DFT results

DFT-r2SCAN run on monoclinic CdHgZn2Se4 (Pm, no. 6), neutral Zn vacancy defect (VZn) (site 2 of 2), 32-atom cell, from the pure elements finished: ΔEf = 3.4 eV
DFT-HSE06 run on chalcopyrite CdGeAs2 (I-42d, no. 122), substitutional Cr on the Ge site (CrGe), 25% Cr finished: calculated maximum gap around the Fermi energy = 0.260 eV, calculated energy of the lowest unoccupied state relative to the highest occupied state = 0.260 eV, M_tot per cell = 2 μ_B, maximum site-projected spin moment = 2.970 μ_B; vs experiment: undoped CdGeAs2 (I-42d): band gap 0.57 eV
DFT-PBEsol run on rhombohedral CdInPSe (R3m, no. 160) finished: cell parameter a = 4.207 Å, lattice constant c = 20.91 Å, density = 5.241 g/cm³, avg. NN distance rNN = 2.557 Å, average nearest-neighbor distance around Cd (CN = 4) = 2.612 Å
DFT-r2SCAN run on tetragonal ZrTiGe (I4/mmm, no. 139) finished: atomic volume = 18 Å^3/atom
DFT-HSE06 run on hexagonal Mg4IrPdIn2 (P-6m2, no. 187), (11-20) surface plane, 4.6 Å film finished: near-Fermi-level density of states (DOS, window half-width ≈ 0.2 eV) = 0.387 states/eV per atom
DFT-HSE06 run on cubic VAl12 (Im-3, no. 204), neutral Al self-interstitial (Al_i), 52-atom cell, Al-rich (remark: doubtful: it includes the strain energy of another functional's geometry) finished: ΔEf = 1.7 eV
DFT (LDA) run on La5Ag2Zn (I4/mcm), neutral Ag vacancy, 32-atom cell finished: near-Fermi-level density of states (DOS, window half-width ≈ 0.4 eV) = 1.217 states/eV per atom
r²SCAN+SOC run on TaMo3S4Se4, substitutional N on the S site (NS) (site 2 of 4) in a sheet, 1 in 12 (remark: doubtful: it includes the strain energy of another functional's geometry) finished: substitution energy E_sub = 1.5 eV
DFT-r2SCAN run on monoclinic Pb3Sn2S5 (C2/m, no. 12), substitutional As on the S site (AsS) (next to 6 Pb), 1 in 15 finished: cell parameter a = 7.243 Å, b lattice parameter = 20.96 Å, lattice constant c = 4.163 Å, avg. dopant–NN distance (6 neighbors) = 2.934 Å, change in average atomic volume = -0.246 %
DFT-r2SCAN run on YAgS2 (P212121), I substituting for S (site 2 of 2), 1 in 16 finished: substitution energy E_sub = 1.9 eV
r²SCAN+rVV10 run on tetragonal Ti4Nb4Zn (I4/mmm, no. 139), (100) surface plane, 18.7 Å film finished: near-Fermi-level density of states (DOS, window half-width ≈ 0.2 eV) = 1.198 states/eV per atom
DFT-PBEsol run on cubic CuZnAs (F-43m, no. 216), (110) surface plane, 4.1 Å film finished: E_vac − E_CBM = 3.6 eV
DFT (LDA) run on Sc2GaAl2N5 (R3m), Hg substituting for Al (site 2 of 2), 1 in 8 (remark: doubtful: it includes the strain energy of another functional's geometry) finished: substitution energy E_sub = 7.7 eV
DFT (LDA) run on tetragonal ZrNi2Si2 (I4/mmm, no. 139), substitutional Ag on the Zr site (AgZr), 1 in 5 finished: near-Fermi-level density of states (DOS, window half-width ≈ 0.4 eV) = 0.548 states/eV per atom
DFT-PBEsol run on monoclinic Mg3SbAs5 (Cc, no. 9) finished: calculated Eg = 0.0 eV
r²SCAN+SOC run on tetragonal Pt2AgGa2 (P4/mbm, no. 127), neutral Pt vacancy defect (VPt), 30-atom cell, from the pure elements (remark: doubtful: it includes the strain energy of another functional's geometry) finished: ΔEf = 1.5 eV
DFT-r2SCAN run on orthorhombic SrCu2O3 (Cmmm, no. 65), substitutional Hf on the Cu site (HfCu), 1 in 12 finished: near-Fermi-level density of states (DOS, window half-width ≈ 0.4 eV) = 0.297 states/eV per atom
BLYP run on tetragonal NbCo2Al3 (P4/mmm, no. 123), neutral Al vacancy defect (VAl) (4-fold site), 24-atom cell finished: near-Fermi-level density of states (DOS, window half-width ≈ 0.4 eV) = 0.502 states/eV per atom
DFT-r2SCAN run on tetragonal V3P (I-4, no. 82), (100) surface plane, 11.6 Å film finished: specific surface energy = 2.7 J m-2
DFT-PBEsol run on NiAs-type BaO, substitutional Lu on the Ba site (LuBa), 4.17% Lu (remark: doubtful) finished: M_tot per cell = 0.234 μ_B, maximum site-projected spin moment = 0.005 μ_B
DFT-HSE06 run on orthorhombic HgZn3STe3 (Amm2, no. 38), (010) surface plane, 21.2 Å film finished: avg. NN distance rNN = 2.524 Å, distance between the top and bottom atomic planes of the slab = 21.79 Å, min. internuclear distance = 2.340 Å
PET-OMat-S (machine-learned potential) run on HfTa2WC4 (R3m) finished: isotropic shear modulus μ (Hill approximation) = 183.6 GPa, Hill-averaged Young's modulus = 458.7 GPa, c11 = 532.3 GPa, c12 = 174.2 GPa, c13 = 206.6 GPa, c33 = 508.1 GPa
DFT-PBEsol run on tetragonal MgSc2Zn (P4/mmm, no. 123), neutral Sc on the Mg site (ScMg), 32-atom cell finished: near-Fermi-level density of states (DOS, window half-width ≈ 0.4 eV) = 1.046 states/eV per atom
DFT-PBEsol run on tetragonal Ag7Cu3 (P4mm, no. 99), (110) surface plane, 4.0 Å film finished: work function = 4.5 eV
r²SCAN-L run on orthorhombic Ta2Pd (Fmmm, no. 69) finished: near-Fermi-level density of states (DOS, window half-width ≈ 0.4 eV) = 0.785 states/eV per atom
DFT-r2SCAN run on orthorhombic PbSnS2 (Pmmn, no. 59), (010) surface plane, 11.7 Å film finished: E_vac − E_CBM = 3.1 eV
DFT-HSE06 run on tetragonal Pd4In3Al (P4/mmm, no. 123), substitutional Cd on the In site (CdIn) (next to 1 Al, 5 In and 8 Pd), 1 in 12 finished: near-Fermi-level density of states (DOS, window half-width ≈ 0.4 eV) = 0.244 states/eV per atom
PBEsol+D3(BJ) run on monoclinic Na2LaSbTe4 (P2/m, no. 10), neutral La on the Sb site (LaSb), 32-atom cell, from the pure elements (remark: doubtful: it includes the strain energy of another functional's geometry) finished: ΔEf = -3.9 eV
r²SCAN+D3(BJ) run on triclinic BaBi2F12 (P-1, no. 2), neutral F vacancy defect (VF) (site 3 of 6), 30-atom cell finished: average outward breathing displacement of the defect's nearest neighbours = -0.050 Å, maximum host-atom displacement Δr_max = 0.298 Å
DD-RSH-CAM run on rhombohedral La3BiO6 (R-3, no. 148), substitutional Lu on the La site (LuLa), 1 in 12 finished: calculated maximum gap around the Fermi energy = 4.550 eV, calculated energy of the lowest unoccupied state relative to the highest occupied state = 4.550 eV
DFT-PBEsol run on BaAg2GaGe, slab model of the (100) surface, about 9 Å thick (on the ordered crystal's own axes), with Cu for the outermost Ag finished: near-Fermi-level density of states (DOS, window half-width ≈ 0.2 eV) = 0.467 states/eV per atom
DFT-r2SCAN run on orthorhombic GeS2 (Fdd2, no. 43), (010) surface plane, 20.7 Å film finished: E_vac − E_CBM = 4.5 eV